Computed values

At the DFT-PBEsol level, ordered Sn$_{0.5}$Ge$_{0.5}$Se$_{0.5}$Te$_{0.5}$ (No. 160) shows an atomic volume of 26 Å3/atom.
According to rev-vdW-DF2, MoTe2 (P21/m) has an atomic volume of 26 Å3/atom. Experimentally, MoTe2 (P63/mmc) has a volume of 24.96 Å³/atom (diffraction).
At the MACE-MPA-0 (machine-learned potential) level, ordered Al$_{0.5}$Ga$_{0.5}$Sb (No. 156) shows an atomic volume of 30 Å3/atom.
According to SevenNet-0 (machine-learned potential), PbFe2S3 (Cmcm) (remark: doubtful: it relaxed to a cell whose proportions differ from the given one's by over 8%) has an atomic volume of 21 Å3/atom.
According to DFT-PBE, ordered W$_{0.2}$Mo$_{0.8}$ (No. 12) has an atomic volume of 16 Å3/atom.
According to DFT-PBE, enargite Cu$_3$AsS$_4$ has an atomic volume of 19 Å3/atom. Measurements on it find a volume of 18.37 Å³/atom (diffraction).
According to DFT-PBE, monoclinic aluminum orthoniobate has an atomic volume of 12 Å3/atom.
At the DFT (LDA) level, Ti$_5$VN$_6$ (No. 12) shows an atomic volume of 9 Å3/atom.
At the DFT-PBEsol level, Cs$_2$LiGaCl$_6$ (No. 123) shows an atomic volume of 26 Å3/atom.
At the Stillinger-Weber (force field) level, ordered Zn$_{0.25}$Cd$_{0.75}$S$_{0.75}$Se$_{0.25}$ (No. 38) shows an atomic volume of 24 Å3/atom.
At the DFT-PBE level, ScInO$_3$ (No. 161) shows an atomic volume of 13 Å3/atom.
At the SevenNet-0+D3(BJ) (machine-learned potential) level, thortveitite-type Mg2As2O7 (C2/m) shows an atomic volume of 12 Å3/atom. Experimentally, it has a volume of 11.77 Å³/atom (diffraction).
According to DFT-PBEsol, In4P3Sb (I-42m) has an atomic volume of 27 Å3/atom.
At the DFT-PBEsol level, ZrO2 (Pca21) shows an atomic volume of 11 Å3/atom. Measurements on ZrO2 (Pca21) find a volume of 11.28 Å³/atom (diffraction).
According to PET-OMat-S+D3(BJ) (machine-learned potential), ordered Cd$_{0.5}$Zn$_{0.5}$Se$_{0.75}$S$_{0.25}$ (No. 42) has an atomic volume of 25 Å3/atom.
At the PET-MAD-S 1.6 (machine-learned potential) level, K$_4$HgP$_2$ (No. 166) shows an atomic volume of 35 Å3/atom. Experiment gives it a volume of 35.78 Å³/atom (diffraction).
At the DFT-r2SCAN level, SnSi2Ge3 (P3m1) shows an atomic volume of 24 Å3/atom.
At the GFN1-xTB (tight binding) level, cubic aluminium arsenide shows an atomic volume of 22 Å3/atom. Experiment gives it a volume of 22.67 Å³/atom (diffraction).
At the DFT-PBEsol level, Ge$_2$BiSbTe$_5$ (No. 8) shows an atomic volume of 31 Å3/atom.
According to SevenNet-0 (machine-learned potential), TaNbO5 (Pmc21) has an atomic volume of 19 Å3/atom.
At the DFT (LDA) level, beta-trisilicon tetranitride shows an atomic volume of 10 Å3/atom. Experimentally, it has a volume of 10.39 Å³/atom (200 K, diffraction).
According to DFT-PBEsol, ordered NaLiTe$_{0.5}$Se$_{0.5}$ (No. 160) has an atomic volume of 25 Å3/atom.
According to DFT-PBE, Ge$_5$C$_3$ (No. 215) has an atomic volume of 15 Å3/atom.
At the LAK level, YInAl$_{10}$N$_{12}$ (No. 2) shows an atomic volume of 9 Å3/atom.
According to PBE+D3(BJ), ordered SnTe$_{0.25}$S$_{0.75}$Se (No. 156) has an atomic volume of 25 Å3/atom.
At the DFT-r2SCAN level, W$_3$Au (No. 225) shows an atomic volume of 16 Å3/atom.
According to DFT-PBEsol, ordered SrZr$_{0.5}$Ti$_{0.5}$O$_3$ (No. 87) has an atomic volume of 13 Å3/atom.
According to DFT-PBEsol, HfSnO$_4$ (No. 11) has an atomic volume of 12 Å3/atom.
According to DFT-r2SCAN, Nb$_2$Mo$_3$ (No. 139) has an atomic volume of 16 Å3/atom.
According to MACE-MPA-0 (machine-learned potential), Ru$_3$Ni (No. 36) has an atomic volume of 13 Å3/atom.
At the DFT (LDA) level, Sc$_2$Ti$_2$O$_7$ (No. 12) shows an atomic volume of 13 Å3/atom.
According to DFT-PBEsol, ordered HfMo$_{0.5}$W$_{0.5}$O$_5$ (No. 6) has an atomic volume of 17 Å3/atom.